Calculated properties

Ga₄SrO₇ [C2/c, no. 15] (+1.6% strain along [001], no Poisson relaxation) was studied in LDA, where its computed smallest direct gap equals 2.465 eV. Ga₄B₃As₇ [R3m, no. 160] was studied in HSE06, where its computed smallest direct gap equals 0.915 eV and its hole mass (harmonic mean over directions) equals 0.175 m_e. ZnAu₂SiTe₄ [I-4, no. 82] was studied in B3PW91, where its computed smallest direct gap equals 0.860 eV. Ag₂MgGeS₄ [P-42m, no. 111] (lattice fixed to that of MgAg₂SnS₄) was studied in HSE06, where its computed smallest direct gap equals 1.826 eV. CdCu₂GeTe₄ [I-42m, no. 121] (under 0.5 GPa) was studied in HSE06, where its computed smallest direct gap equals 0.778 eV. PtRuTiHfSb₂ [Cc, no. 9] (under uniaxial strain of +0.8% in the [010] direction) was studied in HSE06, where its computed smallest direct gap equals 1.665 eV. Within EV93, PbCdK₂O₄ [P2/m, no. 10] is found to have a computed smallest direct gap of 1.383 eV. Within GW (G₀W₀@r2SCAN), CsScSe2 [R-3m] (on the lattice of CsScS2) is found to have a computed smallest direct gap of 3.414 eV. B3As2Sb [P3m1] (-1.5% biaxial strain in the (10-10) plane) was studied in TASK, where its computed smallest direct gap equals 1.754 eV. Within HSE06, rhombohedral lanthanum gallate (under uniaxial strain of -2% in the [0001] direction) is found to have a computed smallest direct gap of 5.572 eV. Measurements on unstrained LaGaO3 (orthorhombic perovskite, Pnma) find a band gap of 4.4 eV. In₃BiSe₆ [Pm, no. 6] was studied in rVV10, where its computed smallest direct gap equals 0.762 eV. Within LDA, Hf₂SnSiO₈ [C2/m, no. 12] is found to have a computed smallest direct gap of 1.888 eV. PtSeBr₂ [P2₁/m, no. 11] (lattice fixed to that of PtTeBr₂) was studied in TPSS, where its computed smallest direct gap equals 1.571 eV. Within r2SCAN, Ga2Al5As2Sb5 [R3m] is found to have a computed smallest direct gap of 0.707 eV. Within DD-RSH-CAM, In₃AlO₆ [R3, no. 146] is found to have a computed smallest direct gap of 4.747 eV. Within r2SCAN, Zn₃CdS₄ [Pmm2, no. 25] is found to have a computed smallest direct gap of 2.248 eV. Measurements on Cd0.25Zn0.75S (alloy, P63mc) find a band gap of 3.2 eV (film, optical absorption). BeH₂ (beryllium hydride) [I-42d, no. 122] was studied in RS-DDH, where its computed smallest direct gap equals 8.217 eV. GaAgGeSe₄ [I-4, no. 82] (lattice fixed to that of AgGaSiSe₄) was studied in SG4, where its computed smallest direct gap equals 1.274 eV. Measurements on unstrained Ag0.5Ga0.5Ge0.5Se2 (alloy, I-42d) find a band gap of 1.85 eV (optical absorption). Within WC, Sc3InN4 [C2/m] is found to have a computed smallest direct gap of 1.371 eV. AlInN₂ [Pmc2₁, no. 26] (biaxially strained by -2.4% in the (010) plane, cell otherwise fixed) was studied in HSE03, where its computed smallest direct gap equals 2.516 eV. In the lab, Al0.5In0.5N (alloy, wurtzite, P63mc) shows an optical gap of 2.56 eV (film, sputtered on sapphire, degenerate n-type 10^20-10^21 cm-3, Burstein-Moss shifted). Within HSEsol, TaLaBa₂O₆ [R-3, no. 148] (under biaxial strain of -3% in the (0001) plane) is found to have a computed smallest direct gap of 5.180 eV. Within HSE06, GaIn₄AsSb₄ [Imm2, no. 44] (under 3 GPa) is found to have a computed smallest direct gap of 0.496 eV. SnLi₂K₂Te₄ [C222, no. 21] was studied in HSE06, where its computed smallest direct gap equals 1.749 eV. Within HISS, Cu2CdSnSeTe3 [Cm] (-1.5% uniaxial strain along [010]) is found to have a computed smallest direct gap of 1.113 eV, an energy relative to the unstrained cell of 1.315 meV/atom and a uniaxial stress, positive in tension of -0.973 GPa. Within HSE06, HfZr2TiO8 [P-42m] (+1% biaxial strain in the (100) plane, other dimensions held) is found to have a computed smallest direct gap of 5.084 eV. Within WC, zinc-blende ZnSe [F-43m] (+5.4% shear strain between [110] and [001]) is found to have a computed smallest direct gap of 0.963 eV. In experiments on unstrained ZnSe (cubic, F-43m), the band gap is 2.67 eV (300 K). GaBNP [P3m1] was studied in optB88-vdW, where its computed smallest direct gap equals 0.608 eV. Within HISS, RbK2ReO4 [I-4] (at 10 GPa) is found to have a computed smallest direct gap of 4.492 eV. Within DD-r2SCANH, MgCs₂SiS₄ [I-42m, no. 121] is found to have a computed smallest direct gap of 5.636 eV. monoclinic InSe [C2/m] was studied in HSE06+D3(BJ), where its computed smallest direct gap equals 1.719 eV. As measured, InSe (hexagonal layered) has a smallest direct gap of 1.4 eV. ZnMg₇O₈ [Cmmm, no. 65] was studied in r2SCAN+D3(BJ), where its computed smallest direct gap equals 4.918 eV. Within rVV10, Al₄InSbAs₄ [R3m, no. 160] (under biaxial strain of +0.5% in the (11-20) plane) is found to have a computed smallest direct gap of 0.379 eV.